Crystal	Symmetry	Case	Theory	Volume [A^3/atom]	expt.
In3GaO6	R3	+2% biaxial strain in the (0001) plane	DFT (r2SCAN)	12.2	-
2H-germanium	-	-	GFN1-xTB (tight binding)	24.4	Ge (Fd-3m): volume = 22.64 Å³/atom (298 K, diffraction)
zinc silicon nitride (ZnSiN2)	No. 160	-1.5% uniaxial strain along [11-20]	DFT (PBEsol)	10.4	-
Zn2SSe	P-4m2	-	PET-OMat-S (machine-learned potential)	21.9	-
In2Ga2Sb3P	R3m	-1% biaxial strain in the (0001) plane	PET-OMat-S (machine-learned potential)	30.5	-
MgZn5O6	P3m1	+1.5% uniaxial strain along [1-100]	PET-MAD-S 1.6 (machine-learned potential)	11.8	-
InGa3Al2P6	Cm	+1.6% biaxial strain in the (100) plane	PET-OMAD-S (machine-learned potential)	21.6	-
Ge3SnO8	No. 10	-	rigid-ion Morse (force field)	10.0	-
ScYAl2O6	No. 164	-	DFT (PBEsol)	11.0	-
LiNbO3	C2/m	+0.5% biaxial strain in the (001) plane	DFT (PBEsol)	12.0	unstrained LiNbO3 (R3c): volume = 10.61 Å³/atom (293 K, diffraction)
FePtPdNi	No. 47	-2.4% biaxial strain in the (001) plane	EAM (force field)	12.6	-
Fe4C	No. 215	-	DFT (PBE)	11.4	-